Calculated properties

Formula, Space group, System, Functional, Result, experiment
Au2InAlTe4, I222, "temperature: 600, bands: hse06, carriers: holes, doping: 19", "AMSET without the carriers' screening of phonons (r2SCAN's bands fitted to HSE06's, with spin-orbit coupling)", Seebeck coefficient with 10¹⁹ holes per cm³ at 600 K by AMSET 450 μV/K; peak power factor with holes at 600 K by AMSET 14.3 μW/(cm K²); peak power factor with holes at 600 K by AMSET along the best axis 27.0 μW/(cm K²); ratio of the best axis's peak power factor with holes at 600 K by AMSET to the worst axis's at that doping 4.6; peak figure of merit with holes at 600 K for an assumed lattice 0.56, -
Ag2MgGeSe4, I-42m, "temperature: 900, bands: hse06, carriers: holes, doping: 19", perturbation theory (r2SCAN), "electronic permittivity, as AMSET was given it 7.4", -
MgSnN2, P-4m2, -, HSE06, computed least direct gap 2.02 eV, "MgSnN2 (alloy, Fm-3m): band gap = 2.3 eV"
Tl4BaTe7, C2, -, r2SCAN+rVV10, computed Kane energy of the transition across the least direct gap 0.16 eV, -
SmScO3, Pnma, -, r2SCAN, "share of the positive part of the expansion at 300 K that modes with a negative Grüneisen parameter cancel, by r2SCAN 0.00 %; mean linear thermal expansion at 300 K in the full quasi-harmonic approximation by r2SCAN 8.0 10⁻⁶/K", -
CoGaTe3, P-3m1, -, r2SCAN+rVV10, density 6.76 g/cm³; energy above competing phases 62 meV/atom; cohesive energy 3.33 eV/atom; states at Fermi level 0.36 per eV per atom, -
MoBO3, P63/mmc, -, HSE06, volume 13 Å³ per atom, -
RbKBi2O6, P4/mmm, -, r2SCAN, formation energy -1.2 eV per atom, -
Ba3Sc2IrO9, P-3m1, (02-21)-oriented surface, r2SCAN, surface energy 1.3 J/m², -
Na3CaSi8, P-4m2, -, r2SCAN, volume 20 Å³ per atom, -
1T-MoTe2, P-3m1, -, vdW-DF3-opt2, formation energy -0.1 eV per atom, "MoTe2 (P21/m): formation enthalpy = -84 kJ/mol (powder, 298.15 K, quoted from O'Hare and Hope)"
As2Te2Se, P21/c, "temperature: 600, bands: hse06, carriers: electrons, doping: 19", perturbation theory (r2SCAN), "electronic permittivity, as AMSET was given it 13.2", -
LiBeSb, P63mc, (11-20)-oriented surface, r2SCAN, surface energy 0.7 J/m², -
HgGa2Si2Se2, R-3m, start: r²SCAN, GW (G0W0 from r2SCAN), computed band gap 1.9 eV, -
YScSnSe4, R3m, -, r2SCAN+rVV10, formation energy -1.5 eV per atom, -
CdInGaSnP4, P222, temperature: 300, r2SCAN+rVV10, lattice thermal conductivity in its best direction at 300 K by the Boltzmann equation in r2SCAN 26.59 W/(m K); mean lattice thermal conductivity with one isotope of each element at 300 K by the Boltzmann equation in r2SCAN 28.13 W/(m K); share of the heat-carrying phonons' scattering that is by four-phonon collisions at 300 K by the Boltzmann equation in r2SCAN 20.4 %; free path beyond which half of the heat is carried at 300 K by the Boltzmann equation in r2SCAN 282.1 nm; lattice thermal conductivity along a at 300 K by the Boltzmann equation in r2SCAN 26.59 W/(m K); lattice thermal conductivity along b at 300 K by the Boltzmann equation in r2SCAN 24.88 W/(m K), -
CaBeGe, I41md, -, r2SCAN, "least Grüneisen parameter of a zone-centre line above 50 cm⁻¹ 0.74; highest zone-centre line's Grüneisen parameter 1.24; highest zone-centre line's slope with pressure 9.21 cm⁻¹ per GPa; highest vibration at Γ, without the longitudinal shift 476 cm⁻¹; highest Raman-active line's slope with pressure 9.21 cm⁻¹ per GPa; bulk modulus under hydrostatic pressure 64 GPa", -
SrNiSi3, I4mm, spin-orbit: if heavy, "phonons alone in r2SCAN, at 300 K", "phonon-limited resistivity at 300 K in r2SCAN, with any correction for spin-orbit coupling 19.86 μΩ cm; mean free path of electrons at 300 K in r2SCAN, with any correction for spin-orbit coupling 8.0 nm", -
Mg3B5C, R32, -, r2SCAN, "product of λ and the phonons' mean square energy in r2SCAN, with any correction for spin-orbit coupling 1231 meV²; logarithmic mean energy of the phonons that couple in r2SCAN, with any correction for spin-orbit coupling 66.7 meV", -
ScHf3N4, R-3m, -, r2SCAN, logarithmic mean energy of the phonons that couple in r2SCAN 26.6 meV; London penetration depth without defects in r2SCAN 35 nm; coherence length without defects in r2SCAN 103 nm; spread of the superconducting gap over the Fermi surface in r2SCAN 53 %; product of λ and the phonons' mean square energy in r2SCAN 1096 meV², -
AgCuInGaTe4, I-4, -, "AMSET without the carriers' screening of phonons (r2SCAN's bands fitted to HSE06's, with spin-orbit coupling)", share of polar phonons in the pure crystal's scattering of electrons at 300 K 94 %; ratio of the best axis's peak power factor with electrons at 300 K by AMSET to the worst axis's at that doping 1.1; peak power factor with electrons at 300 K by AMSET along the best axis 6.7 μW/(cm K²); conductivity with 10¹⁹ electrons per cm³ at 300 K by AMSET 851 S/cm; mobility with 10¹⁹ electrons per cm³ at 300 K by AMSET 531 cm²/(V s), -
Fe2RuTe3Se3, Pmn21, -, r2SCAN+rVV10, bulk modulus 117 GPa, -
CeOBr2, P63/mmc, -, HSE06+D3, net magnetic moment 0.0 μB per atom, -
Pb3Sn2, Cmcm, -, PBEsol, formation energy 0.0 eV per atom, -